DFT results

Formula & Symmetry & Case & Functional & Remark & Result & experiment \\
\hline
Ti3GeC2 & P63/mmc & - & rev-vdW-DF2 & - & modulus of elasticity in shear (isotropic) 133 GPa; isotropic Young's modulus 322 GPa; polycrystalline Poisson's ratio ν 0.207; C$_{11}$ 365 GPa; C$_{12}$ 95.5 GPa; C$_{13}$ 98.0 GPa & shear modulus 142 GPa (300 K, ultrasonic pulse echo), Young's modulus 323 GPa (ceramic), Poisson's ratio 0.196 (300 K, resonant ultrasound spectroscopy) \\
Sr2Nb2O7 & Cmc21 & - & r2SCAN & - & high-frequency dielectric constant ε$_∞$ 4.36 & - \\
Magnéli phase tetravanadium heptoxide & - & structure optimized with r2SCAN+U & LC-ωPBE & - & theoretical VBM–CBM gap 7.16 eV & band gap 0.15 eV \\
CeRu4P12 & Im-3 & - & vdW-DF2 & - & theoretical smallest direct band-gap energy E$_g$,dir 0.17 eV & band gap 0.08 eV (filled skutterudite, NMR) \\
ZrSnS3 & Pnma & - & r2SCAN+rVV10, harmonic & without LO-TO splitting & top zone-centre optical mode 337 cm-1 & highest zone-centre phonon 331.5 cm⁻¹ (single crystal, 5 K, Raman) \\
α-sodium iridate & - & - & optB86b-vdW & the same as without the splitting, since it is a metal in optB86b-vdW & highest Γ phonon frequency (with NAC) 531 cm-1 & - \\
lead tetraborate & Pmn2$_1$ & - & r2SCAN0 & - & unit-cell edge length a 10.800 Å; b 4.434 Å; cell length c 4.222 Å & a = 10.86, b = 4.463, c = 4.251 Å (293 K, diffraction, on the paper's own axes) \\
alpha-strontium metatantalate & - & - & RPBE & - & theoretical VBM–CBM gap 3.30 eV & band gap 4.4 eV (orthorhombic) \\
CsTmCdTe$_3$ & Cmcm & - & PBE0 & - & unit-cell edge length a 4.493 Å; b 17.218 Å; cell length c 11.759 Å & a = 4.457, b = 16.824, c = 11.696 Å (293 K, diffraction, on the paper's own axes) \\
thallium tetrathiophosphate & Pnma & - & RPBE & it relaxed far from the starting structure & theoretical smallest direct band-gap energy E$_g$,dir 2.46 eV & band gap 2.0 eV (from S K emission and absorption edges, error 0.2 eV, X-ray emission and absorption) \\
praseodymium aluminate & R-3c & - & vdW-DF3-opt2 & - & modulus of elasticity in shear (isotropic) 118 GPa; isotropic Young's modulus 295 GPa; polycrystalline Poisson's ratio ν 0.250; C$_{11}$ 355 GPa; C$_{12}$ 134 GPa; C$_{13}$ 96.8 GPa & - \\
yttrium orthovanadate & I4$_1$/amd & - & PBE & of the electrons alone, at long wavelengths & index of refraction (n) 2.05; optical anisotropy Δn 0.210 & refractive index 1.98 (zircon type, at 589 nm, synthetic), size of the birefringence 0.2268 (single crystal, at 589 nm, positive uniaxial) \\
chalcopyrite copper indium sulfide & - & - & HSE06 & - & unit-cell edge length a 5.550 Å; cell length c 11.199 Å & a = 5.52 Å (chalcopyrite, 300 K) \\
zinc-blende InAs & F-43m & - & optB86b-vdW & - & C$_{33}$ 73.8 GPa; C$_{44}$ 33.7 GPa; C$_{66}$ 33.7 GPa & C44 39.59 GPa (single crystal, 293 K) \\
lacunar spinel GaV$_4$S$_8$ & F-43m & - & RPBE & - & unit-cell edge length a 9.851 Å & a = 9.665 Å (295 K, synchrotron powder X-ray diffraction) \\
scheelite-type strontium molybdate & I4$_1$/a & - & BEEF-vdW, with its ensemble's spread & - & heat of formation -2.63 eV/atom & formation enthalpy -370 kcal/mol (298 K) \\
lanthanum oxytelluride & I4/mmm & - & MS2 & - & heat of formation -3.12 eV/atom & - \\
chalcopyrite zinc tin phosphide & I-42d & - & revPBE+D3 & - & volume 22.0 Å^3/atom & - \\
FeB-type hafnium monosilicide & - & - & r2SCAN+rVV10 & - & unit-cell edge length a 6.849 Å; b 3.764 Å; cell length c 5.216 Å & a = 6.889, b = 3.772, c = 5.223 Å (diffraction, on the paper's own axes) \\
Eu2O2(SO4) & C2/c & - & revPBE+D3 & - & heat of formation -2.36 eV/atom & - \\
Rb$_2$Zn$_3$(SeO$_3$)$_4$ & P2$_1$/c & - & rev-vdW-DF2 & - & heat of formation -1.29 eV/atom & - \\
CsLu$_7$Se$_{11}$ & Cmce & - & HSE06+D3 & - & volume 27.3 Å^3/atom & volume 28.19 Å³/atom (293 K, diffraction) \\
α-VIr & - & - & SCAN & - & heat of formation -0.72 eV/atom & - \\
layered LCO & R-3m & - & r2SCAN0 & - & highest Γ phonon frequency (with NAC) 770 cm-1 & - \\